First-principles data

I1 O6 Pt1 Rb1 (P312), on the lattice of KPtO6I; evGW@r2SCAN; calculated smallest direct gap: 5.100 eV
L12 Fe3Ge, +1.6% biaxial strain in the (001) plane; DFT (LDA); density of states within about 0.2 eV of the Fermi level: 0.943 states/eV per atom; mean Fermi velocity: 2.106 10⁵ m/s; spin polarisation near the Fermi level: -67.21 %; largest spin moment on one atom: 2.220 μB [observed: unstrained Fe3Ge (Pm-3m): ordered moment 2.2 μB (for Fe, magnetization and Mossbauer spectroscopy)]
Cd2HgSnS4 (Pmm2); PET-OMat-S (machine-learned potential); formation energy: -0.38 eV per atom
Ag2 Cu1 Ir3 Sc6 (Immm); hybrid DFT (HSE06); calculated band gap: 0.00 eV